Computed values

crystal & symmetry & case & functional & theoretical band gap [eV] & observed \\
\hline
AlInSb$_{2}$ (11-20) & R3m & 11.2 Å slab & r2SCAN+rVV10 & 0.83 & - \\
La4Pd2Sn5 & C2/m & - & r2SCAN+SOC & 0.00 & - \\
SnSi$_{3}$ & Pmmn & - & HSE06 hybrid DFT & 0.82 & - \\
Ti2VSi3 & Amm2 & (010) surface, 9.3 Å film & HSE06 hybrid DFT & 0.00 & - \\
Pb$_{3}$In$_{3}$Cu$_{4}$Ti$_{6}$ & Amm2 & - & HSE06 hybrid DFT & 0.00 & - \\
RuLa$_{5}$Te$_{4}$ & - & film, in (001) orientation,, ≈10-Å-thick layer with the outermost Ru substituted by Ir, indices in the ordered crystal's lattice basis & HSE06 hybrid DFT & 0.00 & - \\
1T-TaTe2 & P-3m1 & sheet, 4 layers & LDA (VWN) & 0.00 & bulk TaTe2 (C2/m): band gap 0 eV (metallic, no gap) \\
B$_{4}$PAs$_{2}$Sb (0 1 0) & Cm & 6.8 Å slab & HSE06 hybrid DFT & 1.25 & - \\
InAu$_{2}$Hf$_{2}$ (1 0 0) & P4$_{2}$/mnm & 11.2 Å slab & HSE06 hybrid DFT & 0.00 & - \\
MgCa$_{5}$ (1 1 0) & P4/mmm & 8.4 Å slab & r2SCAN meta-GGA & 0.00 & - \\
Mg2RhNiSb2 & Ibam & - & HISS & 0.00 & - \\
Al$_{3}$Ni$_{3}$Co (1 0 0) & Imm2 & 6.6 Å slab & r2SCAN+rVV10 & 0.00 & - \\
YAlO3 & Pnma & - & HSE06 hybrid DFT & 7.44 & - \\
Co5Al & P-62m & (10-10) surface, 14.9 Å film & HSE06 hybrid DFT & 0.00 & - \\
Ga$_{4}$Al$_{3}$MnCo$_{8}$ & Pm-3m & - & PBEsol+DMFT & 0.00 & - \\
AlGa$_{2}$N$_{2}$P (1 0 0) & Imm2 & 8.5 Å slab & HSE06 hybrid DFT & 2.62 & - \\